Calculations on AlGa2N5Y2 (space group I-4m2) with HSE06 hybrid DFT yield a theoretical E_gap of 2.15 eV.
Calculations on CdO4Zn3 (space group Pm) (+1% uniaxial strain along [010]) with HSE06@PBE yield a theoretical E_gap of 1.97 eV. When CdO4Zn3 (alloy, P63mc) is measured, the band gap is 2.46 eV (film, near-band-edge luminescence).
With HSE06@PBE, we obtain for CdO2Sn (space group P4mm) (on the lattice of MgSnO2) a theoretical E_gap of 1.00 eV.
Calculations on tetragonal Ge3Ru2 (+1.5% biaxial strain in the (001) plane, other dimensions held) with DFT (PBE) yield a theoretical E_gap of 0.28 eV. Measurements on unstrained Ge3Ru2 (tetragonal (high-temperature), P-4c2) find a band gap of 0.34 eV (high-temperature phase, from resistivity, resistivity vs temperature).
Calculations on Hf2ZrCN2 (space group I4/mmm) with revPBE yield a theoretical E_gap of 0.00 eV.
With HSE06 hybrid DFT, we obtain for ScAlO3 (space group R3c) (-3.6% uniaxial strain along [0001]) a theoretical E_gap of 6.50 eV.
Calculations on t-hafnium oxide with GW (G0W0@PBE) yield a theoretical E_gap of 6.15 eV. When HfO2 (phase not stated) is measured, the band gap is 5.68 eV.
With PBE0@PBE, we obtain for HfO8Zr3 (space group Amm2) a theoretical E_gap of 6.87 eV.
Calculations on zinc blende aluminum nitride (on the lattice of GaN) with DFT-LDA yield a theoretical E_gap of 3.19 eV. When unstrained AlN (zincblende, F-43m) is measured, the band gap is 5.4 eV (0 K).
Calculations on BiIn2Sb (space group R3m) with PBE+D3(BJ) yield a theoretical E_gap of 0.00 eV.
With HSE03, we obtain for Pb2TiSnO6 (space group P4mm) a theoretical E_gap of 2.73 eV.
With revPBE, we obtain for MgPtScSi (space group P63mc) (-4.5% uniaxial strain along [1-100], other dimensions held) a theoretical E_gap of 0.00 eV.
Calculations on Bi (bismuth) (space group P4/nmm) (at 1.5 GPa) with DFT-LDA (remark: doubtful) yield a theoretical E_gap of 0.00 eV. Experiment gives Bi (phase not stated) a band gap of 0.8 eV (monolayer, planar honeycomb bonded to SiC(0001), topologically nontrivial gap).
Calculations on AgGaO4Sr2 (space group P4/mmm) (+1.5% shear strain between [110] and [001]) with HSE06@PBE yield a theoretical E_gap of 2.81 eV.
Calculations on a two-dimensional crystal of GeP (germanium phosphide) (+1.5% biaxial strain in its plane) with HSE06 hybrid DFT yield a theoretical E_gap of 2.39 eV.
With HSE06 hybrid DFT, we obtain for O8Si2SnTi (space group Pmmm) a theoretical E_gap of 3.00 eV.
Calculations on MoPBr (space group P-6m2) with rVV10 yield a theoretical E_gap of 0.00 eV.
Calculations on LaPt2Sn (space group P4/mmm) with DFT (PBE) yield a theoretical E_gap of 0.00 eV.
With HSEsol, we obtain for HgS4Sc2 (space group P-42m) a theoretical E_gap of 2.33 eV.
With r2SCAN+D4, we obtain for Ag2AuBi2 (space group Cmce) a theoretical E_gap of 0.00 eV.
Calculations on PtSiTi (space group F-43m) with HSE06 hybrid DFT yield a theoretical E_gap of 1.72 eV.
With DFT-LDA, we obtain for LiScF4 (lithium scandium tetrafluoride) (space group R-3m) (at 6 GPa) a theoretical E_gap of 5.89 eV.
With DFT (PBEsol), we obtain for cubic perovskite yttrium orthoaluminate a theoretical E_gap of 2.84 eV.
With DFT (PBEsol), we obtain for CrGeSeTe (space group R3m) a theoretical E_gap of 0.00 eV.